DFT results

Al₇As₄Sb₃ (Imm2) | HISS | theoretical maximum bandgap in the neighbourhood of the Fermi energy 1.648 eV | theoretical highest occupied to lowest unoccupied eigenvalue gap 1.648 eV; vs measured: Al7As4Sb3 (alloy, F-43m): band gap = 1.64 eV (film, photocurrent spectrum)
Y₃Sc₂InN₆ (yttrium scandium indium nitride) (Cm) | DD-r²SCANH | theoretical maximum bandgap in the neighbourhood of the Fermi energy 1.728 eV | theoretical highest occupied to lowest unoccupied eigenvalue gap 1.728 eV
ilmenite NiTiO₃, scandium dopant on a nickel site, dopant: Sc, 12.5% | HSE06 (remark: not the ground state; doubtful: the run may have ended in a false, metastable or unconverged electronic or spin state) | theoretical maximum bandgap in the neighbourhood of the Fermi energy 3.621 eV | theoretical highest occupied to lowest unoccupied eigenvalue gap 0.000 eV
WMo₃S₃Se₅ (Cm), neutral molybdenum vacancy (next to 4 S and 2 Se), supercell size: 24 atoms | r²SCAN+rVV10 | theoretical maximum bandgap in the neighbourhood of the Fermi energy 0.217 eV | theoretical highest occupied to lowest unoccupied eigenvalue gap 0.217 eV